DFT results

crystal  symmetry  case  theory  result  observed
Sr2Zn4InAl3  C222  -  DFT (r2SCAN)  unit cell dimension a 6.176 Å; unit-cell parameter b 6.182 Å; lattice parameter c 11.21 Å  -
chalcopyrite CuBSe2  No. 122  point defect Pt_Cu, substituted fraction x = 1/10  DFT (r2SCAN)  unit cell dimension a 5.321 Å; lattice parameter c 9.607 Å; avg. dopant–NN distance (4 neighbors) 2.450 Å; relative change in volume per atom 0.630 %  -
Ti2Nb2CN3  P4mm  -  DFT (r2SCAN)  unit cell dimension a 3.082 Å; lattice parameter c 8.675 Å  -
Mn2IrNi3Ga2  No. 115  point defect Li_Ni (site 2 of 3), substituted fraction x = 1/12  DFT (PBEsol)  unit cell dimension a 3.864 Å; lattice parameter c 6.544 Å; avg. dopant–NN distance (12 neighbors) 2.593 Å; relative change in volume per atom 0.433 %  -
Sc2Zn3Si  No. 69  -  DFT (r2SCAN)  unit cell dimension a 6.517 Å; unit-cell parameter b 8.446 Å; lattice parameter c 14.61 Å  -
fcc Ir  No. 225  point defect Mo_Ir, substituted fraction x = 1/27  DFT (r2SCAN)  unit cell dimension a 3.846 Å; avg. dopant–NN distance (12 neighbors) 2.691 Å; relative change in volume per atom 0.204 %  -
NaCuZrTe3  No. 62  point defect Sb_Te (next to 2 Na and 3 Zr), substituted fraction x = 1/24  DFT (r2SCAN)  unit cell dimension a 14.78 Å; unit-cell parameter b 4.083 Å; lattice parameter c 11.04 Å; avg. dopant–NN distance (5 neighbors) 3.022 Å; relative change in volume per atom -0.164 %  -
RuCoNi2  No. 166  -  DFT (PBEsol)  unit cell dimension a 2.534 Å; lattice parameter c 24.44 Å; mass per unit volume 10.17 g/cm^3; mean nearest-neighbour distance 2.477 Å; smallest interatomic separation 2.457 Å  -
delafossite PdCoO2  R-3m  Rh substituting for Pd, 14.3% Rh  DFT (r2SCAN)  unit cell dimension a 2.820 Å; lattice parameter c 17.75 Å; avg. dopant–NN distance (2 neighbors) 1.996 Å; relative change in volume per atom -0.424 %  -
Au2Sn2Sb  No. 36  -  DFT (r2SCAN)  unit cell dimension a 4.339 Å; unit-cell parameter b 12.82 Å; lattice parameter c 9.601 Å  -
CuInSTe  Cc  -  hybrid DFT (HSE06)  unit cell dimension a 8.341 Å; unit-cell parameter b 8.343 Å; lattice parameter c 7.245 Å; mass per unit volume 5.463 g/cm^3; mean nearest-neighbour distance 2.450 Å; lattice parameter β (conventional cell) 125.4 degrees  -
cubic BaSnO3  No. 221  point defect Er_Ba, substituted fraction x = 1/8  DFT (PBEsol)  unit cell dimension a 4.120 Å; avg. dopant–NN distance (12 neighbors) 2.829 Å; relative change in volume per atom -0.148 %  -
MnGa4  No. 166  point defect Ge_Mn, substituted fraction x = 1/6  DFT (PBEsol)  unit cell dimension a 7.943 Å; lattice parameter c 4.798 Å; avg. dopant–NN distance (8 neighbors) 2.659 Å; relative change in volume per atom 3.571 %  -
In2Ga2S3Se3  C2  -  DFT (PBEsol)  unit cell dimension a 11.32 Å; unit-cell parameter b 6.536 Å; lattice parameter c 6.962 Å; mass per unit volume 5.393 g/cm^3; mean nearest-neighbour distance 2.484 Å; lattice parameter β (conventional cell) 122.9 degrees  -
BaLaCuS3  No. 62  point defect Zn_Cu, substituted fraction x = 1/8  DFT (r2SCAN)  unit cell dimension a 11.37 Å; unit-cell parameter b 4.236 Å; lattice parameter c 11.87 Å; avg. dopant–NN distance (4 neighbors) 2.348 Å; relative change in volume per atom 0.192 %  -
CoNiGe4  No. 69  point defect Sn_Ge, substituted fraction x = 1/16  DFT (PBEsol)  unit cell dimension a 8.173 Å; unit-cell parameter b 8.138 Å; lattice parameter c 10.25 Å; avg. dopant–NN distance (13 neighbors) 2.867 Å; relative change in volume per atom 2.079 %  -
hexagonal Li3Sb  No. 194  point defect Hg_Li (9-fold site), with 4.17% mercury  DFT (r2SCAN)  unit cell dimension a 4.688 Å; lattice parameter c 8.354 Å; avg. dopant–NN distance (9 neighbors) 2.972 Å  -
CrPd5P  No. 123  point defect As_P, substituted fraction x = 1/4  DFT (PBEsol)  unit cell dimension a 3.888 Å; lattice parameter c 6.768 Å; avg. dopant–NN distance (8 neighbors) 2.450 Å; relative change in volume per atom 1.129 %  -
Mn3CoSi  No. 198  -  DFT (PBEsol)  unit cell dimension a 5.970 Å; mass per unit volume 7.860 g/cm^3; mean nearest-neighbour distance 2.348 Å; smallest interatomic separation 2.245 Å  a = 6.245 Å (295 K, Guinier X-ray powder diffraction)
LiAgGa2Se4  No. 82  point defect Te_Se, substituted fraction x = 1/20  DFT (r2SCAN)  unit cell dimension a 5.970 Å; lattice parameter c 10.95 Å; avg. dopant–NN distance (4 neighbors) 2.667 Å; relative change in volume per atom 1.204 %  -
UCoGa  No. 189  point defect Hg_Ga, with 16.7% mercury  DFT (PBEsol)  unit cell dimension a 6.501 Å; lattice parameter c 3.972 Å; avg. dopant–NN distance (12 neighbors) 2.898 Å; relative change in volume per atom 2.516 %  -
ordered Sn0.125Si0.875C  No. 160  point defect P_Si (site 3 of 7), with 14.3% phosphorus  DFT (r2SCAN)  unit cell dimension a 3.144 Å; lattice parameter c 61.47 Å; avg. dopant–NN distance (4 neighbors) 1.868 Å; relative change in volume per atom -0.381 %  -
double perovskite Ca2AlTaO6  -  point defect N_O (site 1 of 3), substituted fraction x = 1/24  hybrid DFT (HSE06)  unit cell dimension a 5.371 Å; unit-cell parameter b 5.433 Å; lattice parameter c 9.312 Å; avg. dopant–NN distance (2 neighbors) 1.988 Å; relative change in volume per atom 0.640 %  -
TaMoS3Se  No. 1  point defect W_Mo (next to 3 S and 3 Se), substituted fraction x = 1/4  rVV10  unit cell dimension a 3.330 Å; unit-cell parameter b 5.776 Å; lattice parameter c 12.90 Å; avg. dopant–NN distance (6 neighbors) 2.512 Å; relative change in volume per atom -0.036 %  -